DFT results

Zn2Hg4S3Te3 [P3m1]
functional: PBEsol
density: 7.062 g/cm³
mean distance to the nearest neighbour: 2.503 Å
lattice constant a: 4.279 Å
mean distance from the Hg site to its 4 nearest neighbours: 2.661 Å

Ge5SnS5Se [P3m1], at 4.5 gigapascals
functional: PBEsol
lattice constant a: 3.754 Å
lattice constant c: 18.62 Å
density: 5.270 g/cm³
mean distance to the nearest neighbour: 2.625 Å
shortest distance from S to its first shell of neighbours: 2.589 Å
longest distance from S to its first shell of neighbours: 2.762 Å

LaTaO4 [I41/a], at 10 GPa
functional: PBEsol
volume: 13 Å³ per atom
lab value: LaTaO4 (Cmc21) at ambient pressure: volume = 13.61 Å³/atom (diffraction)

TiZrHf2N4 [Pmmm]
functional: PET-OMat-S (machine-learned potential)
lowest optical phonon at the zone centre (negative if imaginary): 107.3 cm⁻¹

Ti2Zr2Ge3 [C2/m]
functional: PET-OMat-S (machine-learned potential)
energy of formation: -0.4 eV per atom

In2Mg2O5 [P6_3/mmc]
functional: SCAN
volume: 13 Å³ per atom

ZnO (zinc oxide) [R3m]
functional: PBEsol
mean electron mass: 0.12 electron masses
lab value: ZnO (P63mc): electron mass = 0.24 mₑ

TaW2Al6 [C222]
functional: OFR2
reflectance at 589 nm: 48.79 %
refractive index at 589 nm: 2.551
extinction coefficient at 589 nm: 2.705
refractive index at 193 nm: 1.891
extinction coefficient at 193 nm: 3.327

Nb6W [C2/m]
functional: PET-OMAD-S (machine-learned potential)
bulk modulus: 163 GPa

alpha-aluminum hydride, at 15 gigapascals
functional: PBEsol
volume: 6 Å³ per atom
lab value: AlH3 (Pnnm) at ambient pressure: volume = 9.52 Å³/atom (293 K, diffraction)

CuTa2Sb3 [P-4m2]
functional: SCAN+rVV10
computed band gap: 0.0 eV

Mg2TiO4 (magnesium orthotitanate) [Imma], (010) biaxial strain, ε = -0.8%
functional: PBEsol
computed band gap: 3.4 eV

BiNiAu5 [P4/mmm]
functional: LDA
bulk modulus: 137 GPa

CaIr2In2 [I4/mmm], started as Fmmm
functional: MACE-MPA-0 (machine-learned potential)
shear modulus (Hill average): 21.45 GPa
Young's modulus (Hill average): 59.49 GPa
elastic constant C11: 109.2 GPa
elastic constant C12: 57.77 GPa
elastic constant C13: 85.61 GPa
elastic constant C33: 145.0 GPa

LuLiO2 [I4_1/amd], (110) biaxial strain, ε = +0.75%
functional: AM05
mean electron mass: 0.42 electron masses

ilmenite-type zinc metagermanate [R-3], [0001], [1-100] shear strain component = +0.75%
functional: AK13
computed smallest direct gap: 3.657 eV

Pb4MgSeTe4 [I4/mmm]
functional: vdW-DF-cx
computed band gap: 0.9 eV

POCl3 [Pmn2_1], at 1.5 gigapascals
functional: GW (G₀W₀@HSE06)
computed smallest direct gap: 8.686 eV
median energy of the optical transitions: 14.47 eV

Mg2V2O7 [C2/m]
functional: r²SCAN
energy of formation: -2.8 eV per atom
lab value: Mg2V2O7 (triclinic, P-1): formation enthalpy = -2835.9 kJ/mol (298 K)

Cd6SnO8 [Fm-3m], at 2 GPa
functional: PBEsol
volume: 14 Å³ per atom

TiTaGe [I4/mmm]
functional: SevenNet-0 (machine-learned potential)
lowest optical phonon at the zone centre (negative if imaginary): 113.3 cm⁻¹

SrBr2 (strontium bromide) [R-3m]
functional: PET-OMat-S+D3(BJ) (machine-learned potential)
shear modulus (Hill average): 7.07 GPa
Young's modulus (Hill average): 18.29 GPa
elastic constant C11: 32.55 GPa
elastic constant C12: 11.46 GPa
elastic constant C13: 11.50 GPa
elastic constant C33: 13.51 GPa

YbCs2BrCl3 [C2/m]
functional: HSE06
lattice constant a: 7.798 Å
lattice constant b: 17.36 Å
lattice constant c: 5.375 Å
density: 3.940 g/cm³
mean distance to the nearest neighbour: 2.928 Å

Pt2Rh3 [R-3m]
functional: r²SCAN
volume: 14 Å³ per atom

AgHF2 (silver bifluoride) [P6_3/mmc]
functional: WC
computed smallest direct gap: 1.611 eV

MgGeO2 [I4mm]
functional: LDA (VWN)
mean electron mass: 0.73 electron masses

Zn3Ni [I4/mmm], lattice fixed to that of NiAu3
functional: r²SCAN
net moment: 0.0 μB per atom

MgAu5Ag2 [I4/mmm], -0.75% biaxial strain in the (100) plane
functional: r²SCAN
lattice constant c: 16.57 Å
density: 14.73 g/cm³
mean distance to the nearest neighbour: 2.878 Å
shortest distance from Ag to its first shell of neighbours: 2.887 Å
longest distance from Ag to its first shell of neighbours: 2.962 Å
strain normal to the (100) plane: 1.156 %

PdScLiGe [P-43m]
functional: r²SCAN
lattice constant a: 6.393 Å
density: 5.870 g/cm³
mean distance to the nearest neighbour: 2.649 Å
shortest distance from Ge to its first shell of neighbours: 2.478 Å
longest distance from Ge to its first shell of neighbours: 2.804 Å

CuAlS2 [Cm]
functional: r²SCAN
density: 3.473 g/cm³
mean distance to the nearest neighbour: 2.226 Å
lab value: CuAlS2 (chalcopyrite, I-42d): density = 3.47 g/cm³

MgAl2O4 spinel [Fd-3m], -0.5% biaxial strain in the (110) plane
functional: r²SCAN
mean electron mass: 0.40 electron masses

Si2HfVN4 [R3m]
functional: PBEsol
volume: 9 Å³ per atom